DFT results

DFT (PBE) predicts that V_Cd⁰ in spinel CdIn2O4 (Fd-3m) (28-atom host supercell) has a mean radial displacement of the defect's first coordination shell (positive outward) of 0.128 Å and a displacement d_max of the most displaced host atom of 0.135 Å.
DFT (PBEsol) predicts that C_N (site 2 of 4) in trigonal MoN2Ta (P3m1) (1 out of 16) has an electronic DOS in a window of about ±0.4 eV centered on the Fermi energy of 0.291 states/eV per atom.
DFT (PBEsol) gives the (10-10) surface of FeSb (P63/mmc) (3.4 Å film) an electronic DOS in a window of about ±0.2 eV centered on the Fermi energy of 1.182 states/eV per atom, a spin polarization around the Fermi energy of -84.09 % and a largest local magnetic moment (spin contribution) of 2.337 μB.
DFT (PBE) gives the (11-20) surface plane of trigonal AsGa3NP (P3m1) (d_slab = 3.7 Å) a specific surface energy of 0.2 J/m².
PBE+D3(BJ) predicts that Bi substituting for S (site 1 of 4) in TaMoS4 (P-3m1) (1 in 24) has a lattice parameter a of 3.207 Å, a length of lattice vector c of 24.49 Å, an average bond length at the dopant site (3 nearest neighbors) of 3.008 Å and a volume change per atom of 0.782 %.
DFT (LDA) gives Ti_Hf (next to 1 C and 5 N) in tetragonal CHf2N2Zr (I4mm) (with 25% titanium) an electronic DOS in a window of about ±0.4 eV centered on the Fermi energy of 0.289 states/eV per atom.
DFT (PBEsol) gives a film, in (100) orientation, of LaSbTe (≈9-Å-thick layer with the outermost Te substituted by P, indices in the ordered crystal's lattice basis) a mean distance to the closest neighbouring atom of 2.860 Å, a thickness t measured between outermost atomic centres of 6.344 Å and a substituent–host NN distance in the slab of 2.727 Å.
DFT (r2SCAN) gives monoclinic Al5As3PSb (Cm) (remark: doubtful) an electron band mass of 0.33 m₀.
PBEsol+D3(BJ) gives the (110) surface plane of zinc-blende GaP (d_slab = 5.8 Å) a specific surface energy of 1.2 J/m². When the (110) surface of GaP (F-43m) is measured, the surface energy is 1.9 J/m² (zinc-blende, (110) face).
PBE+D3 gives a sheet of AlGaCl6 a CBM depth below vacuum of 3.8 eV.
SCAN predicts that a sheet of InGaSeTe (R3m) (2 layers) (remark: doubtful) has an ionisation energy of 4.9 eV.
DFT (r2SCAN) predicts that As_S (next to 3 Cd and 1 Hg) in rhombohedral ordered Cd0.5Hg0.5S (R3m) (1 out of 14) (remark: doubtful) has a net spin magnetic moment per cell of 0.249 μB and a largest local magnetic moment (spin contribution) of 0.053 μB.
DFT (PBE) predicts that the (11-20) surface of SnSi5 (P3m1) (4.0 Å film, hydrogen-capped) has a CBM depth below vacuum of 3.0 eV.
DFT (PBE) predicts that the (11-20) surface of Ge2STe (R3m) (8.0 Å film) has a CBM depth below vacuum of 4.0 eV.
HSE06+D3(BJ) predicts that V_Cd⁰ in zinc-blende CdTe (F-43m) (32-atom host supercell) has a net spin magnetic moment per cell of 2 μB and a largest local magnetic moment (spin contribution) of 0.166 μB.
DFT (PBEsol) predicts that monoclinic AsGa6PSb4 (Cm) has a ΔH_mix relative to Ga3Sb2As (Imm2) and Ga3Sb2P (Imm2) of 0.553 meV atom⁻¹.
DFT (PBE) predicts that a neutral Se vacancy in Cd2SSe (R3m) (28-atom cell) has a mean radial displacement of the defect's first coordination shell (positive outward) of -0.310 Å and a displacement d_max of the most displaced host atom of 0.637 Å.
BLYP gives the (110) surface plane of orthorhombic HfPtS2Se2 (Imm2) (d_slab = 15.8 Å) (remark: doubtful: it includes the strain energy of another functional's geometry) a specific surface energy of 0.3 J/m².
SevenNet-l3i5+D3(BJ) (machine-learned potential) gives orthorhombic AlGa2In2N8Y3 (C222) (remark: doubtful: the cell and its end members may not have kept one structure) a ΔH_mix relative to Y3In4AlN8 (C222) and Y3Ga4AlN8 (C222) of 42.52 meV atom⁻¹.
hybrid DFT (HSE06) predicts that Cl_Se (site 1 of 6) in trigonal ordered MoSe1.5Te0.5 (P3m1) (with 5.56% chlorine) (remark: doubtful: the moment doesn't fit the electron count, so bands are partly filled on this k-mesh) has a calculated widest band gap in the vicinity of the Fermi level of 0.799 eV, a calculated energy of the lowest unoccupied state relative to the highest occupied state of 0.000 eV, a net spin magnetic moment per cell of 0.503 μB and a largest local magnetic moment (spin contribution) of 0.078 μB. In the lab, MoSe1.5Te0.5 (alloy, P63/mmc) shows an optical gap of 1.42 eV (1 layer, photoluminescence peak).
DFT (PBE) predicts that the (110) surface plane of B1 BaSe (d_slab = 14.1 Å) has a CBM depth below vacuum of 2.2 eV. As measured, BaSe (cubic, Fm-3m) has an electron affinity of 0.95 eV (298 K).
DFT (PBEsol) predicts that N_O in 1T-Li2MnO2 (with 25% nitrogen) has a lattice parameter a of 3.129 Å, a length of lattice vector c of 5.258 Å, an average bond length at the dopant site (7 nearest neighbors) of 2.070 Å and a volume change per atom of -1.990 %.
hybrid DFT (HSE06) gives the (010) surface plane of orthorhombic AlIn2PSb2 (Imm2) (d_slab = 4.4 Å) a CBM depth below vacuum of 3.6 eV.
SevenNet-0 (machine-learned potential) gives α-Li2O a volume per atom of 8 Å3/atom. When it is measured, the volume is 8.22 Å³/atom (diffraction).